Simulation summary

With r²SCAN, we obtain for CePt3B (P4mm) a mean interband ε″ (800–2500 nm) of 30. In experiments on TiFeSn (F-43m), the volume is 21.14 Å³/atom (diffraction). Calculations on TiFeSn (No. 62) with r²SCAN yield a volume per atom of 16.8 Å³/atom. Calculations on LaYCu2O2Se2 (No. 99) with r²SCAN yield an electric field gradient Vzz at La of 4.43 ×10²¹ V/m², a lanthanum electric field gradient (EFG) asymmetry parameter of 0.00, an absolute value of eQV_zz/h at the lanthanum nucleus of 22.1 MHz, a frequency of the uppermost La NQR line of 4.73 MHz, an electric field gradient Vzz at Y of 9.44 ×10²¹ V/m² and an yttrium electric field gradient (EFG) asymmetry parameter of 0.00. With r²SCAN+rVV10, we obtain for Ba2CaPd3Bi4 (No. 115) an absolute value of eQV_zz/h at the calcium nucleus of 0.114 MHz and a frequency of the uppermost Ca NQR line of 0.024 MHz. Calculations on K2EuSi4O10 (No. 2) with r²SCAN+U yield a mean local plus induced spin moment per Eu atom of 6.99 μ_B. Calculations on ZrTiAl4 (F-43m) with r²SCAN yield a volume per atom of 16.8 Å³/atom. Calculations on Zr3Ir2Zn (No. 51) with r²SCAN (remark: elastically unstable) yield an elastic constant C44 of -7.6 GPa, an elastic constant C55 of 49.6 GPa and an elastic constant C66 of 63.3 GPa. Calculations on SrPt2GeSi (P4/nmm) with r²SCAN yield an optical absorption per unit volume of a small spherical particle in water between 400 and 700 nm of 29 μm²/μm³ and an optical absorption per unit volume of a small spherical particle in water between 700 and 1350 nm of 5.4 μm²/μm³. Calculations on MnPd5P (P4/mmm) with r²SCAN yield a mean interband ε″ (800–2500 nm) of 26. With r²SCAN, we obtain for Co2Sn3 (P63/mmc) an average Bader volume of Co of 14.5 Å^3 and an average Bader volume of Sn of 21.7 Å^3. With r²SCAN+rVV10, we obtain for CsPbYBr6 (No. 149) an electron effective mass in the ab plane of 2.2 m_e and a conduction-band effective mass along c of 5.7 m_e. With HSE06, we obtain for Ba7Bi4O (No. 12) a calculated min. direct gap of 1.38 eV, a bandgap calculated with spin–orbit coupling (SOC) of 1.08 eV and a calculated spin-orbit-corrected direct band-gap energy of 1.11 eV.